With r2SCAN, we obtain for the (11-20) surface of ferroelectric LiTaO3 [R3c] (10.3 Å film) an ionization energy of 7.1 eV. With PBEsol, we obtain for the (0001) surface of beta-Ge3N4 [P63/m] (7.8 Å film) a computed smallest direct gap of 0.698 eV. With PBE, we obtain for the (110) surface of cubic K2SiF6 [Fm-3m] (5.7 Å film) an ionization energy of 8.2 eV. With PBE+D3(BJ), we obtain for a sheet of NbWS4 [Pm] (2 layers) a mean distance to the nearest neighbour of 2.420 Å, a height between the outermost atoms of 9.076 Å and a mean spacing of the layers of 5.910 Å. Calculations on ordered In0.2Al0.8Sb(11-20) [R3m] (6.6 Å film) with LDA (remark: doubtful: it includes the strain energy of another functional's geometry) yield a surface energy of 0.7 J/m2. With PBEsol, we obtain for Ga6As5N [P31m] a bulk modulus of 80 GPa. With MACE-MPA-0 (machine-learned potential), we obtain for a neutral Se vacancy (next to 3 Ge and 3 Sn) in SnGe3Se2Te2 [R3m] (32-atom cell, from the pure elements) (remark: doubtful: it includes the strain energy of another functional's geometry) a formation energy of 1.6 eV. With PBE, we obtain for a (110) film of Ta (about 14 Å thick, with W for the outermost Ta) a density of states within about 0.2 eV of the Fermi level of 1.148 states/eV per atom. With r²SCAN+D3(BJ), we obtain for a neutral tellurium vacancy (VTe) (next to 2 Bi and 1 Sb) in a sheet of BiSbSeTe2 (20-atom cell) (remark: doubtful) an ionization energy of 4.8 eV. With r2SCAN, we obtain for orthorhombic CrB(001) (5.8 Å film) (remark: doubtful: it includes the strain energy of another functional's geometry) a surface energy of 3.7 J/m2. Calculations on Hg2Zn2S3Se [P3m1] with PET-MAD-S 1.6 (machine-learned potential) yield a volume of 24 Å³/atom. With PBEsol, we obtain for a lithium substitutional on magnesium (LiMg) (site 2 of 2) in ordered Mg0.8Zn0.2O [C2/m] (12.5% Li) a lattice constant a of 9.889 Å, a lattice constant b of 2.971 Å, a lattice constant c of 7.296 Å, a mean distance from the doped site to its 6 nearest neighbours of 2.152 Å and a change in volume per atom of -1.061 %. With PBEsol, we obtain for AgGaO2(11-20) [P3m1] (6.3 Å film) an electron affinity of 5.3 eV. With BLYP+D3(BJ), we obtain for α-SrSi2(001) (8.1 Å film) a work function of 2.8 eV. With rev-vdW-DF2, we obtain for Bi4Se4I3Br [Pm] (remark: doubtful: the cell and its end members may not have kept one structure) an energy of mixing from BiSeI and BiSeBr in the Pnma structure of 2.535 meV/atom. With PBEsol, we obtain for ZrTaC2(11-20) [R-3m] (4.8 Å film) a density of states within about 0.2 eV of the Fermi level of 0.499 states/eV per atom. Calculations on ZrNbC2(11-20) [R-3m] (6.5 Å film) with PET-MAD-S 1.6 (machine-learned potential) yield a surface energy of 3.3 J/m2. Calculations on PbSiGe2 [R3m] with r2SCAN yield a density of states within about 0.4 eV of the Fermi level of 0.139 states/eV per atom. With r2SCAN, we obtain for monoclinic Y2O3(100) (18.2 Å film) (remark: doubtful: it includes the strain energy of another functional's geometry) a surface energy of 1.3 J/m2. In the lab, Y2O3 (monoclinic, C2/m) shows a mean surface energy of 2.78 J/m² (surface enthalpy). Calculations on the (110) surface of InN [F-43m] (7.1 Å film) with r²SCAN+D3(BJ) (remark: doubtful: it includes the strain energy of another functional's geometry) yield a surface energy of 1.7 J/m2. Calculations on an aluminum substitutional on germanium (AlGe) in half-Heusler TiPtGe [F-43m] (1 in 8) with PBE yield a lattice constant a of 5.993 Å, a mean distance from the doped site to its 4 nearest neighbours of 2.585 Å and a change in volume per atom of 0.306 %. Calculations on a germanium substitutional on antimony (GeSb) in layered perovskite Cs3Sb2Br9 (1 in 4) with PBE (remark: doubtful: the moment doesn't fit the electron count, so bands are partly filled on this k-mesh) yield a computed widest gap near the Fermi level of 1.750 eV and a computed gap between filled and empty levels of 0.000 eV. As measured, undoped Cs3Sb2Br9 (P-3m1) has an optical gap of 2.3 eV (powder). With r²SCAN+D3(BJ), we obtain for Ga3PAs2(11-20) [P3m1] (9.9 Å film) an electron affinity of 4.2 eV. Calculations on Hf2TiCN2 [P3m1] with PBEsol (remark: without LO-TO splitting) yield a highest zone-center phonon frequency of 619 cm-1. With LAK, we obtain for KCu3S2(100) [C2/m] (19.8 Å film) (remark: doubtful: it includes the strain energy of another functional's geometry) a surface energy of 0.5 J/m2. With PBE, we obtain for Sc4CdPb(11-20) [P-6m2] (10.0 Å film) a density of states within about 0.2 eV of the Fermi level of 1.386 states/eV per atom. With HSE06@PBE, we obtain for the (010) surface of Ga5As4Sb [Imm2] (10.2 Å film) an ionization energy of 4.9 eV. Calculations on a neutral C interstitial in Ti2HfCN2 [P3m1] (24-atom cell) with PBE yield a density of states within about 0.4 eV of the Fermi level of 0.347 states/eV per atom. Calculations on CoCu [P2/m] with MACE-MPA-0 (machine-learned potential) yield a volume of 11 Å³/atom. Calculations on Ti2O3(0001) [R-3c] (4.6 Å film) with PBE yield a work function of 3.2 eV. When Ti2O3 (R-3c) is measured, the work function is 3.9 eV (single crystal, (10-12) face, UHV cleaved). Calculations on a cadmium substitutional on sodium (CdNa) (4-fold site) in Na2CrO4 [Cmcm] (1 in 12) with PBE yield a net spin moment of the cell of 1 μB and a largest spin moment on one atom of 0.357 μB. With PET-MAD-S 1.6 (machine-learned potential), we obtain for neutral hydrogen in an interstitial position (H_i) in NiAs-type PtSb [P63/mmc] (32-atom cell, Sb-rich) a formation energy of 1.1 eV.